PdRu3 [Pm-3m] / PBEsol / density 12.52 g/cm³ / mean distance to the nearest neighbour 2.678 Å / lattice constant a 3.787 Å / mean distance from the Pd site to its 12 nearest neighbours 2.678 Å
cubic perovskite lanthanum aluminum oxide, under uniaxial strain of -1.5% in the [110] direction / PBEsol / density 6.678 g/cm³ / mean distance to the nearest neighbour 2.028 Å / shortest distance from La to its first shell of neighbours 2.627 Å / longest distance from La to its first shell of neighbours 2.671 Å / mean transverse strain 0.338 % [observed: unstrained LaAlO3 (pseudocubic perovskite, R-3c): density = 6.51 g/cm³ (single crystal, 298 K)]
iron monoboride (FeB) [I4<sub>1</sub>/amd, tetragonal] / PBE / density 6.900 g/cm³ / mean distance to the nearest neighbour 1.968 Å / lattice constant a 2.927 Å / lattice constant c 14.98 Å / shortest distance from Fe to another atom 2.139 Å [observed: FeB (Pnma): density = 6.75 g/cm³]
AlB2P3 [P3m1] / rVV10 / density 2.385 g/cm³ / mean distance to the nearest neighbour 2.070 Å / lattice constant a 3.259 Å / lattice constant c 21.42 Å / mean distance from the P site to its 3 nearest neighbours 2.070 Å
CuAu-I ordered InGaAs2 [P-4m2] / PBEsol / density 5.476 g/cm³ / mean distance to the nearest neighbour 2.512 Å / lattice constant a 4.146 Å / lattice constant c 5.900 Å / shortest distance from Ga to another atom 2.478 Å
Nb$_2$WHfO$_8$ [No. 35] / PBEsol / density 7.962 g/cm³ / mean distance to the nearest neighbour 2.001 Å / lattice constant a 6.837 Å / lattice constant b 6.913 Å / lattice constant c 5.967 Å / mean distance from the Nb site to its 6 nearest neighbours 2.048 Å
ordered GaP<sub>0.5</sub>Sb<sub>0.5</sub> [P-4m2, tetragonal] / PBEsol / density 5.037 g/cm³ / mean distance to the nearest neighbour 2.459 Å / lattice constant a 4.076 Å / lattice constant c 5.797 Å / mean distance from the P site to its 4 nearest neighbours 2.414 Å
PbBi<sub>2</sub>HfO<sub>6</sub> [Pmm2, orthorhombic] / r2SCAN / density 8.624 g/cm³ / mean distance to the nearest neighbour 2.133 Å / lattice constant a 3.728 Å / lattice constant b 7.841 Å / lattice constant c 5.925 Å / mean distance from the Hf site to its first shell of neighbours 1.881 Å
Zr<sub>2</sub>Ga [I4/mcm, tetragonal] / PBEsol / density 7.074 g/cm³ / mean distance to the nearest neighbour 2.799 Å / lattice constant a 6.623 Å / lattice constant c 5.398 Å / mean distance from the Ga site to its 10 nearest neighbours 2.820 Å [observed: a = 6.708, c = 5.437 Å (diffraction)]
HfVNiSi<sub>2</sub> [I-4m2, tetragonal] / PBEsol / density 8.016 g/cm³ / mean distance to the nearest neighbour 2.430 Å / lattice constant a 3.737 Å / lattice constant c 10.21 Å / mean distance from the V site to its 8 nearest neighbours 2.490 Å
Ti<sub>2</sub>NbNiSi<sub>8</sub> [Pmm2, orthorhombic] / PBE / density 4.601 g/cm³ / mean distance to the nearest neighbour 2.481 Å / lattice constant a 3.552 Å / lattice constant b 3.596 Å / lattice constant c 13.34 Å / mean distance from the Ni site to its 10 nearest neighbours 2.569 Å
CdSnZn<sub>2</sub>O<sub>4</sub> [C2/m, monoclinic] / PBE / density 6.744 g/cm³ / mean distance to the nearest neighbour 2.190 Å / lattice constant a 10.95 Å / lattice constant b 3.156 Å / lattice constant c 6.117 Å / β of the conventional cell 97.18 °
In4AlP3Sb2 [Cm] / PBEsol / density 4.962 g/cm³ / mean distance to the nearest neighbour 2.537 Å / lattice constant a 22.33 Å / lattice constant b 4.263 Å / lattice constant c 6.002 Å / β of the conventional cell 105.4 °
Ti<sub>3</sub>Sn<sub>3</sub>S<sub>2</sub>O<sub>2</sub> [C2, monoclinic] / PBE / density 5.411 g/cm³ / mean distance to the nearest neighbour 2.260 Å / lattice constant a 9.767 Å / lattice constant b 6.821 Å / lattice constant c 6.216 Å / β of the conventional cell 118.0 °
Ag<sub>2</sub>Pb [Fm-3m, cubic] / r2SCAN / density 9.557 g/cm³ / mean distance to the nearest neighbour 2.879 Å / lattice constant a 6.649 Å / mean distance from the Ag site to its 4 nearest neighbours 2.879 Å
ordered CaCl<sub>1.5</sub>Br<sub>0.5</sub> [P3m1, trigonal] / PBE+D3(BJ) / density 2.579 g/cm³ / mean distance to the nearest neighbour 2.768 Å / lattice constant a 4.112 Å / lattice constant c 11.71 Å / mean distance from the Ca site to its 6 nearest neighbours 2.780 Å